- monoclinic SnSbTe3 in P2_1/m, no. 11: r2SCAN+SOC calculated energy gap 0.0 eV
- HPbOI in C2/m, sheet, 1 layer: rVV10 calculated direct band gap 2.687 eV
- (010) monoclinic Sr5CaO6 surface in C2/m, no. 12, slab thickness = 5.4 Å: HSE12 calculated direct band gap 2.392 eV
- cubic Ba2WInO6 in Fm-3m, no. 225, neutral native W interstitial, simulation box of 30 atoms: r2SCAN+D3(BJ)-ATM density of states N(E) averaged over approximately EF ± 0.4 eV 0.360 states/eV per atom
- (100) orthorhombic Ga5NAs4 surface in Imm2, no. 44, slab thickness = 5.8 Å: hybrid DFT (HSE06) (remark: doubtful: it includes the strain energy of another functional's geometry) surface energy σ 0.6 J m⁻²
- monoclinic SrTi3O7 in P2_1/m, no. 11: DFT-LDA calculated energy gap 2.4 eV
- monoclinic Zr8N2O in C2/m, no. 12: BEEF-vdW density of states N(E) averaged over approximately EF ± 0.4 eV 0.635 states/eV per atom
- WNiSi, film with its surfaces parallel to the (001) planes, roughly 10 angstroms thick, using the ordered phase's crystallographic axes, outermost tungsten atoms replaced by molybdenum: DFT (PBEsol) work function φ 4.5 eV
- rhombohedral HfTi3C2N2 in R-3m, no. 166, S-on-N substitution, substituted fraction x = 1/8: DFT (r2SCAN) cell parameter a 3.127 Å, cell length c 30.48 Å, average bond length at the dopant site (6 nearest neighbors) 2.360 Å, per-atom volume change ΔV/V0 3.383 %
- orthorhombic Ti4NiAl7 in Immm, no. 71, neutral Ti vacancy (next to 10 Al and 2 Ti), 36 atoms per supercell, pure elements as reference: DFT (r2SCAN) energy of formation 2.7 eV
- BeZn6S4Te3 in Cm, neutral Be interstitial, 28-atom cell, from the pure elements: hybrid DFT (HSE06) (remark: doubtful: it includes the strain energy of another functional's geometry) energy of formation 2.8 eV
- (110) orthorhombic ordered Mg0.5Cd0.5S surface in Pmc2_1, no. 26, slab thickness = 14.1 Å: hybrid DFT (HSE06) calculated direct band gap 3.229 eV
- ZrTiC2 in R-3m, (11-20) surface, 9.5 Å film: DFT-LDA density of states N(E) averaged over approximately EF ± 0.2 eV 0.326 states/eV per atom
- (11-20) rhombohedral BaPdAgZn surface in R3m, no. 160, slab thickness = 4.5 Å: DFT (PBEsol) density of states N(E) averaged over approximately EF ± 0.2 eV 0.469 states/eV per atom
- orthorhombic WNi6Cu5 in Cmmm, no. 65: SevenNet-l3i5 (machine-learned potential) V/N 12 Å³/atom
- tetragonal Rb2MgCl2I2 in I4/mmm, no. 139: SevenNet-l3i5+D3(BJ) (machine-learned potential) formation energy from the elements -1.9 eV atom⁻¹
- CaRuCuSi2, film with its surfaces parallel to the (100) planes, thickness ≈ 8 Å, Mg substituted for the outermost Ca: DFT (PBEsol) average distance from each atom to its closest neighbor 2.438 Å, z_max − z_min of the atomic positions 6.101 Å, distance from a substituent to the closest unsubstituted atom of the slab 2.843 Å
- Sr2TlSbO6 in R-3: DFT (r2SCAN) calculated widest gap in the density of states around EF 1.569 eV, calculated energy gap between occupied and unoccupied states 1.569 eV
- hexagonal Ba2Sr3Ga5Sn in P-6m2, no. 187, neutral native Ba interstitial, simulation box of 33 atoms: DFT (PBEsol) density of states N(E) averaged over approximately EF ± 0.4 eV 0.376 states/eV per atom
- triclinic ordered InP0.5Sb0.5 in P-1, no. 2, neutral P antisite on the In site (next to 1 P and 4 Sb), simulation box of 36 atoms: hybrid DFT (HSE06) density of states N(E) averaged over approximately EF ± 0.4 eV 0.232 states/eV per atom
- (11-20) rhombohedral calcium ruthenium trioxide surface in R-3c, no. 167, slab thickness = 11.0 Å: DFT (PBEsol) work function φ 4.6 eV
- Ti5NiGa4 in P4/mmm: DFT (PBEsol) V/N 15 Å³/atom
- monoclinic Sc2BiSbTe6 in Cm, no. 8, two-dimensional crystal, 2L: HSE06+D3 cleaving energy 0.2 J m⁻²
- La2CuO4 in Cmce, Cl substituting for O (6-fold site), 1 in 16: r2SCAN+D3(BJ) substitutional energy 3.0 eV
- orthorhombic TiCu2Ag2Al in Amm2, no. 38: OFR2 density of states N(E) averaged over approximately EF ± 0.4 eV 0.383 states/eV per atom
- rhombohedral CdIn4As4Se in R3m, no. 160: PET-OMAD-S (machine-learned potential) V/N 28 Å³/atom
- VW2CN2 in P-6m2, neutral N-on-C antisite, 24-atom cell, from the pure elements: DFT (PBEsol) energy of formation 0.0 eV
- (100) monoclinic CaY3Zr2N6 surface in C2/m, no. 12, slab thickness = 7.1 Å: r2SCAN+rVV10+SOC work function φ 2.2 eV
- Fe2Pt2Ni3 in I4/mmm: DFT (PBEsol) V/N 12 Å³/atom
- (010) orthorhombic NbPtGe surface in Pnma, no. 62, slab thickness = 9.8 Å: v2-sregTM calculated energy gap 0.0 eV [measured: bulk NbPtGe (Pnma): band gap = 0 eV (metallic, no gap)]
- tetragonal Nb3Al5 in P4/mmm, no. 123, Pb-on-Al substitution (next to 6 Al and 6 Nb), substituted fraction x = 1/20: DFT-LDA (remark: doubtful: it includes the strain energy of another functional's geometry) substitutional energy 1.9 eV
- (100) orthorhombic GaAl3BAs5 surface in Imm2, no. 44, slab thickness = 7.7 Å: DFT (r2SCAN) surface energy σ 0.8 J m⁻²